WTa2Pt (space group P4/mmm) by EAM (force field) (remark: doubtful: it relaxed to a cell whose proportions differ from the given one's by over 8%) => incompressibility 207 GPa
cubic RuZrSb (space group F-43m) by PET-OMAD-S (machine-learned potential) => incompressibility 131 GPa
trigonal Ta2HfCN2 (space group P3m1) by DFT (PBEsol) => incompressibility 321 GPa
rocksalt zirconium(III) nitride by DFT (PBEsol) => incompressibility 270 GPa; vs measured: bulk modulus = 248 GPa